First-principles data

YVW2O8 (P2/c) | r2SCAN+U | calculated energy band gap: 0.73 eV
AlIn$_3$P$_4$ (P$\bar{4}$3m, cubic) | G0W0 with spin-orbit coupling | calculated energy band gap: 2.10 eV [expt.: AlIn3P4 (alloy, P63mc): band gap 2.05 eV (nanostructure, 300 K, cathodoluminescence)]
C$_2$H$_4$O$_2$N$_2$ (P2$_1$/c, monoclinic) | hybrid DFT (HSE06) | calculated energy band gap: 3.21 eV
Sr2ScSbO6 (P21/c) | DD-RSH-CAM with spin-orbit coupling | calculated energy band gap: 7.43 eV
YIr2P (Pnma) | DFT (r2SCAN) | calculated energy band gap: 0.00 eV
O$_3$SrZr (P6$_3$/mmc, hexagonal) | hybrid DFT (HSE06) | calculated energy band gap: 4.89 eV
BiCdO$_3$ (R3, rhombohedral) | DFT (r2SCAN) | calculated energy band gap: 1.16 eV
Cs$_2$S$_3$ (Cmc2$_1$, orthorhombic), start: r²SCAN | GW (G0W0@r2SCAN) | calculated energy band gap: 3.39 eV
Ag$_3$BiCa$_3$F$_{18}$La$_2$ (P3, trigonal) | PBE0 | calculated energy band gap: 6.29 eV
BaCoO$_4$Si (P6$_3$, hexagonal) | hybrid DFT (HSE06) | calculated energy band gap: 4.44 eV
Ba15SnO4F24 (Cm) | PBE0 | calculated energy band gap: 5.67 eV
O$_{14}$Ru$_3$Sr$_6$ (P3, trigonal) | hybrid DFT (HSE06) | calculated energy band gap: 0.74 eV
Ge$_5$Rh$_3$Sr$_2$ (Ibam, orthorhombic) | DFT (r2SCAN) | calculated energy band gap: 0.00 eV
LuO$_{40}$Sc$_{15}$Sr$_{16}$ (Cm, monoclinic) | DFT (r2SCAN) | calculated energy band gap: 4.13 eV
CaO$_6$SnTi$_2$ (Amm2, orthorhombic) | DFT (r2SCAN) | calculated energy band gap: 1.97 eV
wurtz-stannite Cu$_2$S$_4$SiZn | DD-r2SCANH with spin-orbit coupling | calculated energy band gap: 3.04 eV [expt.: band gap 3.04 eV (orthorhombic, wurtzite-derived)]
Y16CrSe15S16 (Cm) | DFT (r2SCAN) | calculated energy band gap: 0.00 eV
AlIn$_7$P$_8$ (F$\bar{4}$3m, cubic) | DFT (r2SCAN) | calculated energy band gap: 1.32 eV
CLu$_2$Se (P6$_3$/mmc, hexagonal) | hybrid DFT (HSE06) | calculated energy band gap: 0.32 eV
NaMoO2(AsO4) (Pna21) | hybrid DFT (HSE06) | calculated energy band gap: 4.14 eV
La2O2(CO3) (C2/c) | DD-r2SCANH with spin-orbit coupling | calculated energy band gap: 6.66 eV
Ba2(O2)F2 (C2/m) | hybrid DFT (HSE06) | calculated energy band gap: 5.06 eV
C$_3$N$_2$Ti$_8$ (C2/m, monoclinic) | hybrid DFT (HSE06) | calculated energy band gap: 0.00 eV
Br$_4$Cs$_2$Mg (Pnma, orthorhombic) | DFT (r2SCAN) | calculated energy band gap: 4.95 eV
Ca$_3$GeO (Pnma, orthorhombic) | hybrid DFT (HSE06) | calculated energy band gap: 0.65 eV [expt.: Ca3GeO (Imma): band gap 0.8 eV (powder, diffuse reflectance)]
BaO$_9$Te$_4$ (C2/c, monoclinic) | hybrid DFT (HSE06) | calculated energy band gap: 4.39 eV
AgBHg$_2$S$_4$ (Pmn2$_1$, orthorhombic) | an optimally tuned hybrid with spin-orbit coupling | calculated energy band gap: 1.75 eV
SeSi (Pmma, orthorhombic) | DD-r2SCANH with spin-orbit coupling | calculated energy band gap: 0.91 eV
GeHfTe$_4$ (Cmc2$_1$, orthorhombic) | hybrid DFT (HSE06) | calculated energy band gap: 0.82 eV [expt.: band gap 0.6 eV (UV-vis-NIR absorption)]
As$_3$Hf$_2$Si (P$\bar{4}$m2, tetragonal) | r2SCAN+rVV10 | calculated energy band gap: 0.00 eV
GdLiO$_2$ (Pnma, orthorhombic) | hybrid DFT (HSE06) | calculated energy band gap: 5.96 eV
SiTe$_4$Zn$_2$ (I$\bar{4}$, tetragonal) | G0W0 with spin-orbit coupling | calculated energy band gap: 1.67 eV